Q: What does r²SCAN give for orthorhombic gadolinium ferrite?
A: The shear elastic modulus is 85 GPa and the elastic modulus (E) is 221 GPa.

Task: estimate the r²SCAN result for Ba2YInO5 in Ima2.
Answer: volume per atom 17.9 Å3/atom

Task: estimate the rev-vdW-DF2 result for InO(NO3) in Pcca.
Answer: calculated band gap 1.56 eV

Q: What does RPBE give for CoNi$_2$(1 1 0) in Immm?
A: The RPBE-calculated oxygen adsorption energy ΔE_O* is 0.21 eV.

Q: What does r²SCAN give for Zn$_3$P$_2$S$_8$ in P$\bar{4}$n2?
A: The volume per atom is 21.5 Å3/atom.
Experiment gives Zn3P2S8 (P-4n2) a volume of 21.31 Å³/atom (diffraction).

Q: What does r²SCAN give for Hf2AlB6 in P6/mmm?
A: The shear elastic modulus is 163 GPa and the elastic modulus (E) is 395 GPa.

Q: What does r²SCAN+rVV10 give for CsSc$_4$SiTe$_4$ in R$\bar{3}$m?
A: The calculated density is 5.07 g/cm^3, the E$_{compound}$ − E$_{competing}$ phases is 36 meV/atom, the E$_{coh}$ is 4.54 eV per atom and the electronic DOS g(E$_F$) is 0.30 per eV per atom.

Task: estimate the HSE result for Ag16Be8Ge7TeO32 in C2.
Answer: net magnetic moment μ 0.00 μ_B/atom

Q: What does r²SCAN+D4 give for Sb2As2OSe2S3 in P-1?
A: The bulk modulus is 18 GPa.

Q: What does r²SCAN give for a neutral vacant Si site (Va$_\text{Si}$) in H-type lanthanum pyrosilicate in P$\bar{1}$?
A: The net magnetic moment of the vacancy supercell relative to the pristine supercell is 0.00 μ_B.

Q: What does r²SCAN give for Ta$_2$Bi$_2$N in P$\bar{3}$m1?
A: The formation energy is -0.31 eV per atom.

Q: What does G0W0 with spin-orbit coupling give for CdS (cadmium(II) sulfide) in P4$_2$/mnm?
A: The calculated band gap is 2.54 eV.
As measured, CdS (P63mc) has a band gap of 2.5 eV (298 K).

Q: What does r²SCAN give for Te$_3$SO$_{12}$ in P$\bar{1}$?
A: The formation energy is -0.97 eV per atom.

Q: What does HSE give for W$_2$Te$_2$SeS in P2$_1$?
A: The calculated band gap is 0.00 eV.

Task: estimate the r²SCAN result for RhSn$_2$(3 2 1) in I4/mcm.
Answer: surface energy 0.93 J/m2

Task: estimate the r²SCAN result for Sm$_5$Pt$_2$In in I4/mcm.
Answer: calculated density 9.55 g/cm^3, E$_{compound}$ − E$_{competing}$ phases 5 meV/atom and electronic DOS g(E$_F$) 0.89 per eV per atom

Task: estimate the r²SCAN result for FeIr$_4$B$_2$ in P$\bar{3}$m1.
Answer: ⟨γ⟩_Wulff 2.08 J/m2, Wulff area fraction of the main facet family 36 %, flatness of the equilibrium crystal shape 1.01, Wulff shape elongation 1 and formation energy E$_f$ of 5 nm NPs 0.039 eV per atom

Q: What does r²SCAN+rVV10 give for AgNb$_2$Se$_4$ in R$\bar{3}$m?
A: The formation energy is -0.81 eV per atom.

Task: estimate the r²SCAN result for GeSi$_3$(10$\bar{1}$1) in R$\bar{3}$m.
Answer: electron work function 5.15 eV

Q: What does r²SCAN+rVV10 give for monoclinic Li$_2$MnO$_3$?
A: The net magnetic moment μ is 0.00 μ_B/atom.

Task: estimate the r²SCAN result for KBiO$_3$ (potassium bismuthate) in P$\bar{3}$1c.
Answer: bulk modulus 60 GPa

Q: What does r²SCAN give for Ti$_2$TaSn$_2$C$_2$ in P$\bar{3}$m1?
A: The bulk modulus is 134 GPa.

Task: estimate the r²SCAN result for CrTe$_7$O$_{16}$ in P1.
Answer: volume per atom 14.4 Å3/atom

Q: What does HSE give for Sc$_3$TaO$_7$ in C222$_1$?
A: The calculated band gap is 5.09 eV.

Task: estimate the G0W0 with the Wannier-Mott model (from r²SCAN) result for zinc-blende AlP in F-43m (remark: with the binding by the Wannier-Mott model).
Answer: lowest direct exciton energy (G0W0+BSE) 4.43 eV

Task: estimate the r²SCAN result for Ga3Al5O12 in Cm.
Answer: shear elastic modulus 100 GPa and elastic modulus (E) 255 GPa

Q: What does HSE give for Cs2NaAlAs2 in Ibam?
A: The calculated minimum direct band gap is 2.29 eV and the bandgap calculated with spin–orbit coupling (SOC) is 2.07 eV.

Task: estimate the G0W0@r²SCAN result for Na$_3$Zn$_4$InF$_{12}$ in R3 (gap: G0W0).
Answer: calculated minimum direct G0W0 band gap without excitonic effects 6.92 eV

Q: What does the study of a defect (r²SCAN, against HSE06's band edges) give for interstitial H in AgCu2PS4 in Pmn21?
A: The formation energy of the defect with the Fermi level at mid-gap, under growth conditions that favour it is 2.04 eV.

Q: What does GGA-PBEsol give for VSeS(0 0 1) in Imma?
A: The surface energy is 0.26 J/m2.

Task: estimate the r²SCAN, against HSE06's band edges result for a H interstitial defect (H$_\text{i}$) in Ga$_3$O$_4$F in Pnnm.
Answer: donor CTL below the CB minimum 0.52 eV, acceptor level above the VBM 4.29 eV, ionization energy of the deepest defect level, measured from the nearer band edge 0.52 eV and E$_f$(H_i⁺) at the VBM referenced to H$_2$(g) -2.56 eV

Task: estimate the r²SCAN result for C40 tantalum digermanide(10$\bar{1}$0).
Answer: surface energy 1.63 J/m2